Calculated properties

| crystal | symmetry | system | expt. | method | remark | result |
|---|---|---|---|---|---|---|
| ordered Li$_{4}$Ba$_{1.5}$Ca$_{1.5}$Si$_{2}$N$_{6}$ | P2, #3 | - | - | r2SCAN meta-GGA | - | density 3.92 g/cc; ΔE vs. competing phases 30 meV per atom; cohesive energy 4.42 eV/atom |
| CdSnF6 | Pn-3 | - | CdSnF6 (R-3): volume = 15.06 Å³/atom (diffraction) | r2SCAN+rVV10 | - | average volume per atom 15.8 Å^3/atom |
| ordered Mg$_{0.8}$Cd$_{0.2}$Te | P3m1, #156 | - | - | r2SCAN+rVV10 | - | formation energy from the elements -0.93 eV/atom |
| Ba$_{2}$NiGe$_{2}$ | P2$_{1}$/m, #11 | - | - | r2SCAN meta-GGA | - | formation energy from the elements -0.55 eV/atom |
| La$_{9}$C$_{56}$ | C2/m, #12 | - | - | r2SCAN+rVV10, for its lowest face | - | surface energy 0.40 J/m²; workfunction ϕ 2.01 eV |
| Ti$_{9}$O$_{17}$ | P$\bar{1}$, #2 | - | - | r2SCAN meta-GGA | the magnetic order is undecided | net magnetization 0.04 Bohr magnetons per atom |
| TiGe2F8 | P21/c | - | - | r2SCAN+rVV10 | - | formation energy from the elements -2.87 eV/atom |
| Ag$_{2}$BeSnS$_{4}$ | I$\bar{4}$2m, #121 | - | - | r2SCAN meta-GGA | - | density 4.63 g/cc; ΔE vs. competing phases 36 meV per atom; cohesive energy 3.59 eV/atom |
| La$_{5}$Bi$_{2}$O$_{12}$ | C2/m, #12 | - | - | r2SCAN+rVV10 | - | average volume per atom 16.5 Å^3/atom |
| La5Bi3 | P63/mcm | (11-22) surface | - | r2SCAN+rVV10 | - | E$_{surf}$ 0.90 J/m² |
| DyYGaAlO$_{6}$ | P$\bar{1}$, #2 | - | - | HSE06 hybrid DFT | 4f levels left out | computed electronic band gap 6.88 eV |
| BaY$_{2}$Hf$_{4}$Te$_{12}$ | C2/m, #12 | - | - | r2SCAN meta-GGA | - | computed E$_{g}$ (direct) 1.38 eV |
| MgRh$_{3}$B | Pm$\bar{3}$m, #221 | - | - | r2SCAN+rVV10 | - | K$_{0}$ 201 GPa |
| In$_{17}$CmAs$_{6}$Se$_{36}$ | P1, #1 | - | - | r2SCAN+rVV10 | - | K$_{0}$ 26 GPa |
| BiSc$_{3}$(BO$_{3}$)$_{4}$ | C2/c, #15 | - | - | r2SCAN meta-GGA | - | density 4.38 g/cc; cohesive energy 6.61 eV/atom |
| Mn$_{5}$Fe | Cmmm, #65 | - | - | r2SCAN meta-GGA | - | net magnetization 0.00 Bohr magnetons per atom |
| Li7Ag5Sc4Sn4O20 | C2/m | - | - | r2SCAN+rVV10 | - | net magnetization 0.00 Bohr magnetons per atom |
| Cu$_{2}$NiSi | I$\bar{4}$m2, #119 | - | - | r2SCAN meta-GGA | - | K$_{0}$ 191 GPa |
| Gd$_{7}$HfV$_{7}$SiO$_{32}$ (110) surface | Fmm2, #42 | - | - | r2SCAN meta-GGA | - | E$_{surf}$ 0.68 J/m² |
| AgGaP2S6 | C2 | - | - | r2SCAN+rVV10 | - | K$_{0}$ 35 GPa |
| TiGeO4 | Pmn21 | - | - | r2SCAN meta-GGA | - | formation energy from the elements -2.56 eV/atom |
| ZnAl$_{6}$GeP$_{8}$ | Cm, #8 | - | - | r2SCAN meta-GGA | - | formation energy from the elements -0.60 eV/atom |
| WRh | Pnma, #62 | - | - | r2SCAN meta-GGA | - | formation energy from the elements -0.06 eV/atom |
| Sc$_{4}$Ge$_{2}$C | I4/mmm, #139 | - | - | DFT (PBEsol) | - | net magnetization 0.00 Bohr magnetons per atom |
| clinopyroxene ZnSiO3 | C2/c | - | - | HSE06 hybrid DFT | - | computed E$_{g}$ (direct) 5.71 eV |
| orthorhombic bismuth metasilicate | Cmc2$_{1}$, #36 | - | - | r2SCAN meta-GGA | - | density 7.82 g/cc; ΔE vs. competing phases 11 meV per atom; cohesive energy 4.89 eV/atom |
| ordered LiBa$_{0.5}$Sr$_{0.5}$P | P$\bar{3}$m1, #164 | - | - | HSE06 hybrid DFT | - | net magnetization 0.00 Bohr magnetons per atom |
| HfMoSi | Pnma, #62 | - | - | r2SCAN meta-GGA | - | majority-minus-minority spin polarisation of the current 0.00 %; minimum plasma frequency over all directions 2.77 eV; ħω_p (largest principal component) 3.22 eV; ρλ product 22.0 10⁻¹⁶ Ω m²; best-axis ρλ product 20.2 10⁻¹⁶ Ω m²; highest ρλ among the transport axes 24.5 10⁻¹⁶ Ω m² |
| thallium hexafluoroantimonate | R$\bar{3}$, #148 | - | - | HSE06 hybrid DFT | - | computed electronic band gap 5.46 eV |
| Cu$_{15}$GaB$_{16}$Se$_{16}$S$_{16}$ | P1, #1 | - | - | r2SCANh | - | computed electronic band gap 1.36 eV |
| RbNi$_{6}$In$_{4}$ | P$\bar{3}$m1, #164 | - | - | r2SCAN+rVV10 | the magnetic order is undecided | net magnetization 0.15 Bohr magnetons per atom |
| Ba$_{5}$Hf$_{4}$TaN$_{10}$ | P4/n, #85 | - | - | r2SCAN meta-GGA | - | average volume per atom 17.7 Å^3/atom |